First-principles data

Task: estimate the PET-OMat-S (machine-learned potential) result for YAs2P (Pm).
Answer: volume per atom 21.3 Å^3/atom

Task: estimate the PET-OMAD-S (machine-learned potential) result for Pd₇V (I4/mmm, tetragonal).
Answer: volume per atom 14.3 Å^3/atom

Task: estimate the optB86b-vdW result for rhombohedral perovskite KNbO₃.
Answer: volume per atom 13.3 Å^3/atom
In experiments on KNbO3 (P4mm), the volume is 12.98 Å³/atom (diffraction).

Q: What does LDA give for CdHg3O4 (Pm-3m)?
A: The volume per atom is 13.4 Å^3/atom.

Q: What does HSE06 give for Cu2SiS3 (Cmc21)?
A: The volume per atom is 17.9 Å^3/atom.

Q: What does r2SCANh give for cubic BP?
A: The volume per atom is 11.6 Å^3/atom.
Experimentally, BP (F-43m) has a volume of 11.68 Å³/atom (diffraction).

Task: estimate the PET-MAD-S 1.6 (machine-learned potential) result for rock-salt GaTe (Fm-3m).
Answer: volume per atom 25.2 Å^3/atom
In the lab, GaTe (C2/m) shows a volume of 29.94 Å³/atom (diffraction).

Task: estimate the HISS+SOC result for BiGa₄PSb₂ (Pmm2, orthorhombic).
Answer: volume per atom 26.6 Å^3/atom

Q: What does vdW-DF-C09 give for AsGa₃InSb₃ (P3m1, trigonal)?
A: The volume per atom is 29.3 Å^3/atom.

Task: estimate the vdW-DF result for La4RuZn (Cmmm).
Answer: volume per atom 37.1 Å^3/atom

Q: What does GGA-PBEsol give for As₂Mg₄O (I4/mmm, tetragonal)?
A: The volume per atom is 16.4 Å^3/atom.

Q: What does r²SCAN give for CSi₆Sn (Pmm2, orthorhombic)?
A: The volume per atom is 18.5 Å^3/atom.

Q: What does PET-OMAD-S (machine-learned potential) give for Mg2SnPbS2Se2 (Cm) (-2% uniaxial strain along [001])?
A: The volume per atom is 22.3 Å^3/atom.

Q: What does PET-OMAD-S (machine-learned potential) give for Bi₃In₄Sb (P4̄3m, cubic)?
A: The volume per atom is 37.1 Å^3/atom.

Q: What does PET-OMat-S+D3(BJ) (machine-learned potential) give for BeCsP (P4/nmm, tetragonal)?
A: The volume per atom is 23.3 Å^3/atom.

Task: estimate the r2SCAN+SOC result for Mo₂V₃ (R3̄m, rhombohedral) (uniaxial strain ε = -0.75% along [0001]).
Answer: volume per atom 14.1 Å^3/atom

Q: What does HSE06 give for Sr7CaN4 (R3m)?
A: The volume per atom is 29.1 Å^3/atom.

Q: What does r2SCAN+D3(BJ) give for Al₄AsGa₂P₅ (P3m1, trigonal)?
A: The volume per atom is 20.6 Å^3/atom.

Q: What does GGA-PBEsol give for AlCa₃N₃ (P4/mmm, tetragonal)?
A: The volume per atom is 15.8 Å^3/atom.

Q: What does r2SCAN-L give for AgAu₃ (Pmm2, orthorhombic)?
A: The volume per atom is 18.0 Å^3/atom.

Q: What does BEEF-vdW give for HgS₂TeZn₂ (Imm2, orthorhombic)?
A: The volume per atom is 25.7 Å^3/atom.

Task: estimate the vdW-DF3-opt1 result for HfIr (P4/mmm, tetragonal).
Answer: volume per atom 17.0 Å^3/atom

Q: What does MACE-MPA-0 (machine-learned potential) give for CFe₆Ga₂ (P4/mmm, tetragonal)?
A: The volume per atom is 11.3 Å^3/atom.

Task: estimate the PET-OMat-S (machine-learned potential) result for LiNiScSi (F4̄3m, cubic) ((001) in-plane biaxial strain of +1.2%).
Answer: volume per atom 13.5 Å^3/atom